Within PET-MAD-S 1.6+D3(BJ) (machine-learned potential), TiZr$_2$S$_3$Se$_3$ (R3) is found to have a ΔH$_f$ of -1.62 eV per atom.

Within MACE-MPA-0 (machine-learned potential), lead aluminum bismuth oxide (Pb$_2$AlBiO$_6$) (Fm-3m) is found to have a min. optical phonon freq. at Γ (imag. as negative) of -150.7 cm-1.

Within DFT-PBEsol, Au$_8$Al intermetallic (C2/m) (remark: doubtful) is found to have a power reflection coefficient at 589 nm of 68.08 %, an index of refraction n for 589 nm light of 1.027, an extinction coefficient at 589 nm of 2.959 and an index of refraction n for 193 nm light of 1.517.

Within DFT-PBEsol, MoTa$_2$Ge$_2$Si$_4$ (C2) (under 6 GPa pressure) is found to have a density of states N(E) averaged over approximately E$_F$ ± 0.2 eV of 0.325 states/eV per atom.

magnesium manganese copper nitride (MgMnCu$_2$N) (P4/mmm) was studied in DFT (LDA) (remark: doubtful: it includes the strain energy of another functional's geometry), where its ΔH$_f$ equals 0.04 eV per atom.

Within CHGNet 0.3.0 (machine-learned potential), Bi2Te3 (Imm2) (remark: doubtful: it relaxed to a cell whose proportions differ from the given one's by over 8%) is found to have a cell volume per atom of 37.3 Å3/atom. In the lab, Bi2Te3 (R-3m) shows a volume of 33.87 Å³/atom (diffraction).

Within DFT (LDA), manganese germanide (Mn$_3$Ge) (P6$_3$/mmc) (under 12 GPa pressure) is found to have a net magnetization of 0.82 Bohr magnetons per atom. Measurements on Mn3Ge (D0_22, I4/mmm) at ambient pressure find a saturation moment per atom of 0.23 μB (298 K, composition Mn3.4Ge).

Within optB88-vdW, Fe$_5$CoNi intermetallic (Cm) ((100) in-plane biaxial strain of -4.5%, no out-of-plane cell relaxation) is found to have a density of states N(E) averaged over approximately E$_F$ ± 0.2 eV of 1.024 states/eV per atom, a spin polarization ratio near the Fermi energy of -40.81 % and a max. atomic spin moment m$_s$ of 2.528 μ_B.

LiSrTeF (P4/nmm) was studied in DFT (LDA), where its CBM effective mass equals 0.38 m_0.

CoRh$_6$Pd intermetallic (P4/mmm) was studied in HISS, where its density of states N(E) averaged over approximately E$_F$ ± 0.4 eV equals 0.582 states/eV per atom, its spin polarization ratio near the Fermi energy equals -14.66 % and its max. atomic spin moment m$_s$ equals 2.624 μ_B.

In$_5$GaAs$_3$Sb$_3$ (Pmm2) (uniaxially strained by +2.4% along [100]) was studied in DFT-r2SCAN, where its cell volume per atom equals 31.0 Å3/atom.

ZnSnBi2 (Pmmn) (-1% uniaxial strain along [001]) was studied in DFT-r2SCAN, where its density of states N(E) averaged over approximately E$_F$ ± 0.2 eV equals 0.446 states/eV per atom, its E(ε) − E(0) equals 0.408 meV atom⁻¹ and its σ (uniaxial, tension positive) equals -0.463 GPa.